DFT results

1. MgCa$_4$O$_5$ (I4): G₀W₀@r2SCAN, before the exciton calculated G0W0 band gap without excitonic effects 6.83 eV
2. SnBi$_{12}$O$_{20}$ (I23), Fe interstitial defect: the study of a defect (r2SCAN, against HSE06's band edges) energy of formation of the defect with the Fermi energy at the gap centre, in the growth limit that favours it 1.36 eV, interstitial formation energy at mid-gap (elemental reference) 0.35 eV
3. Zr$_3$FeI$_3$ (P2$_1$/m): r2SCAN+rVV10 V/N 27 Å3/atom
4. Mo$_3$Ti$_2$Si$_3$ (I4/m): r²SCAN net magnetic moment μ 0.0 μB/atom
5. Ru$_2$MgLa$_2$ (C2/c): r²SCAN net magnetic moment μ 0.0 μB/atom
6. Y2Te5 (Cmcm): PBEsol net magnetic moment μ 0.0 μB/atom
7. VNdO$_3$ (P2$_1$/m): r2SCAN+U V/N 12 Å3/atom [measured: VNdO3 (Pm-3m): volume = 11.77 Å³/atom (diffraction)]
8. LiMgPtSb (F-43m), (311) surface: r2SCAN+rVV10 (remark: perhaps lowered by a distortion) surface energy per unit area 0.7 J m-2
9. TaHfB$_2$ (Amm2): r²SCAN net magnetic moment μ 0.0 μB/atom
10. BaCaI4 (P2/c): HSE06 calculated VBM–CBM gap 4.8 eV
11. AgAl3As2Se2 (P-4m2): r²SCAN E$_b$ (hydrogenic donor) 27.9 meV, effective donor Bohr radius a$_D$ 28.0 Å, effective static dielectric constant seen by a point charge 9.2
12. Ni$_3$Cu$_3$Li$_4$Te$_2$O$_{16}$ (C2): r²SCAN E$_{form}$ -1.3 eV atom⁻¹
13. Na$_{12}$Co$_4$C$_4$O$_{28}$P$_3$S (Cm): r2SCAN+U theoretical density 3.10 g/cm^3, energy relative to competing phases 38 meV/atom
14. Sn$_2$ZnMgO$_6$ (R3), neutral vacant Zn site: r²SCAN net moment change per monovacancy (ΔM$_{vac}$) 1.99 μB
15. Zn2SnGeP4 (I-4): HSE06 calculated min. direct gap 1.99 eV, calculated band gap with SOC 1.88 eV, theoretical density 4.32 g/cm^3, energy relative to competing phases 7 meV/atom
16. C$_6$H$_8$N$_4$S (P2$_1$/c): r2SCAN+rVV10 net magnetic moment μ 0.0 μB/atom
17. alpha-Ga$_2$O$_3$ (R$\bar{3}$c): PBEsol theoretical density 6.41 g/cm^3, energy relative to competing phases 7 meV/atom [measured: density = 6480 kg/m³ (α)]
18. Ti8ON3 (C2/m), interstitial H: r²SCAN H binding energy (one added atom) 1.01 eV, relaxation volume Ω$_{rel}$ of an interstitial hydrogen atom 1.8 Å³, change in total magnetization of the cell upon insertion of one H atom 0.00 μB
19. inverse trirutile WCr$_2$O$_6$ (110) surface (P4$_2$/mnm), on: anion: r2SCAN+U E$_{ads}$(CH$_3$) on an anion 0.33 eV
20. ZrCa$_4$N$_4$ (P$\bar{1}$): r²SCAN ε$_∞$ (r2SCAN) 5.53
21. Cd$_7$MgO$_8$ (10$\bar{1}$0) surface (P3m1): r²SCAN surface energy per unit area 0.9 J m-2
22. La2OSeF2 (R-3m), (0001) surface: r²SCAN surface energy per unit area 0.7 J m-2
23. Nb$_2$O$_3$ (C2/c), H interstitial defect: r²SCAN H binding energy (one added atom) -0.73 eV, relaxation volume Ω$_{rel}$ of an interstitial hydrogen atom 2.4 Å³, change in total magnetization of the cell upon insertion of one H atom 0.00 μB
24. HfAg$_2$Br$_6$ (R$\bar{3}$): r2SCAN+D4 shear elastic modulus 7 GPa, Young's modulus (Y) 19 GPa